rigid-ion Morse (force field) predicts that SnGeO4 in #119 (ε_[001] = +2.4%, uniaxial) has an E(ε) − E(0) of 3.416 meV per atom and a uniaxial stress (tension positive) of 3.814 GPa.
GFN1-xTB (tight binding) predicts that W3MoS5Se3 in #6 has a volume of 17.8 Å³ per atom.
GW (G₀W₀@PBE) gives Al4Se3S in P3m1 a calculated lowest direct bandgap of 3.355 eV.
PBE gives scheelite-type YCrO4 ((001) biaxial strain, ε = -1%) an out-of-plane strain ε⊥ for the (001) orientation of 1.012 %.
r2SCAN+rVV10 predicts that SnPtS4 in P2/m has a volume of 20.9 Å³ per atom.
PBE+U predicts that K2CdMnF6 in #123 has a heat of formation of -2.86 eV/atom.
PBEsol predicts that YPbPSe in #123 (constrained to the YPbPS lattice) (remark: doubtful) has a DOS within ~0.2 eV of EF of 0.054 states/eV per atom.
r2SCAN predicts that TaNbCSi in #160 has a volume of 14.1 Å³ per atom.
r2SCAN predicts that AuMnF4 in #140 has a net spin moment of 0.67 μB per atom.
PBE gives CuAlCr4S8 in #216 (ε_[111] = +1%, uniaxial) a net spin moment of 0.86 μB per atom.
PBEsol gives anti-CdCl2-type Cs2O in R-3m (-1.2% biaxial strain in the (0001) plane) an a-axis lattice constant of 4.075 Å, a unit cell dimension c of 20.94 Å, a density of 4.661 g/cm³, a mean distance to the closest neighbouring atom of 2.808 Å, a shortest center-to-vertex distance in the Cs coordination polyhedron of 2.808 Å and a distance from Cs to its farthest first-shell neighbor of 2.808 Å. In experiments on unstrained Cs2O (anti-CdCl2 type, R-3m), a = 4.269 Å. In experiments on unstrained Cs2O (hexagonal, R-3m), the density is 4.65 g/cm³ (298 K).
PET-MAD-S 1.6+D3(BJ) (machine-learned potential) predicts that LiOH in #129 (ε_[110] = -0.8%, uniaxial) has a volume of 8.2 Å³ per atom. Experimentally, unstrained LiOH (P4/nmm) has a volume of 9.08 Å³/atom (diffraction).